Computed values

r2SCAN gives Co2RhSe4 (P-1, #2) an elastic constant (C11) of 169 GPa, an elastic constant (C12) of 54.2 GPa, an elastic constant (C13) of 71.6 GPa, an elastic constant (C22) of 178 GPa, an elastic constant (C23) of 57.7 GPa and an elastic constant (C33) of 116 GPa.
HSE06 gives Cs3SrCd2Cl9 (P-3m1) a calculated band gap of 4.61 eV.
r2SCAN+rVV10 predicts that Sc7BBr12 (R-3) has an electron mass (in the ab plane) of 3.0 m_e and an electron mass (along c) of 1.5 m_e.
r2SCAN+rVV10 shifted to the HSE06 gap gives CsLuP2Se7 (C2, #5) a refractive index at long wavelengths of 2.39, an electronic permittivity of 5.70, a refractive index at 589 nm of 2.60, a birefringence at long wavelengths of 0.093, a birefringence at 589 nm of 0.173 and an onset of direct absorption at 1 per μm of 2.52 eV.
r2SCAN gives Au2Pd2Si4Sr3 (Immm, #71) an elastic constant (C44) of 39.5 GPa, an elastic constant (C55) of 44.0 GPa and an elastic constant (C66) of 32.3 GPa.
r2SCAN predicts that Mo2N (Pmm2, #25) has a formation energy of -0.33 eV per atom. In the lab, Mo2N (I41/amd) shows a formation enthalpy of -69.61 kJ/mol (powder, 298 K, combustion calorimetry).
r2SCAN predicts that CuHoO8W2 (P2/c, #13) (remark: 4f levels left out) has an energy above hull of 16 meV/atom, a density of 8.31 g/cm³ and a formation energy with spin-orbit coupling of -2.455 eV/atom.
r2SCAN+U predicts that MoO5SiSr (C2/c, #15) has a distance to the next valence band of its spin of 0.00 eV.
r2SCAN predicts that CuNiPd2 (P4/mmm, #123) has a states at the Fermi level of 0.79 per eV per atom.
r2SCAN+rVV10 gives Ba8I4NP3 (R-3m, #166) a formation energy of -1.58 eV per atom.
r2SCAN gives Al8PdTi2 (P4/mmm, #123) an absorption of a small sphere in water (400 to 700 nm) of 13 μm²/μm³ and an absorption of a small sphere in water (700 to 1350 nm) of 6.3 μm²/μm³.
r2SCAN+U predicts that CoCuIrO6 (P-1, #2) has an electrons per atom (filled shells, O 2p) of 4.8 and a band centre from the Fermi level (filled shells, O 2p) of -3.76 eV.
r2SCAN+rVV10 gives C17H13NO4 (P2_1, #4) a distance to the next valence band of 0.00 eV.
r2SCAN gives CuSiTi (P-62m, #189) a mean Bader charge (Ti) of 1.33 e, a mean Bader charge (Cu) of -0.42 e and a mean Bader charge (Si) of -0.91 e.
r2SCAN+rVV10 predicts that As2I3PPb6 (C2/m, #12) has a mean Bader charge (Pb) of 0.78 e, a mean Bader charge (As) of -0.96 e, a mean Bader charge (P) of -1.07 e and a mean Bader charge (I) of -0.56 e.
HSE06 gives GaS5Sr2Ti (Cmc2_1, #36) a calculated band gap of 2.25 eV.
r2SCAN gives B2Ir5Mg2W (P4/mbm, #127) a states at the Fermi level per eV per atom of its element (W 5d) of 0.55, a states at the Fermi level per eV per atom of its element (Ir 5d) of 0.16 and a states at the Fermi level per eV per atom of its element (B 2p) of 0.054.
r2SCAN shifted to the HSE06 gap gives BaHNSr (R3m, #160) a calculated onset above band gap of 0.11 eV, an onset of direct absorption at 10 per μm of 2.98 eV, a direct absorption at 589 nm of 0.00 per μm and an efficiency of an ideal solar cell 0.5 μm thick by direct absorption of 8.7 %.
r2SCAN predicts that H6LiSr2Tc (P-3m1, #164) has a mean electron effective mass of 1.20 electron masses.
r2SCAN+U gives BCaH3NiO10P2 (C2/c, #15) a hole mass (at 4° from [101]) of 9.3 m_e, a hole mass (along b) of 19 m_e and a hole mass (at 3° from [10−1]) of 20 m_e.
r2SCAN predicts that AlCo3Y2 (P6_3/mmc, #194) has a resistivity times mean free path along worst axis of 32.5 ×10⁻¹⁶ Ω m² and a spin polarisation of current of 15 %.
r2SCAN+rVV10 gives ErK3S6Sm2 (C2/m, #12) (remark: 4f levels left out) an energy above hull of 3 meV/atom and a density of 4.13 g/cm³.
r2SCAN gives AlInScY (F-43m, #216) a wavelength (dip in reflectance) of 480 nm and a reflectance (dip in reflectance) of 54 %.
r2SCAN+rVV10 predicts that As5CaLa4 (Immm, #71) has a nearest neighbours (La–As) of 3.03 Å and a nearest neighbours (Ca–As) of 3.07 Å.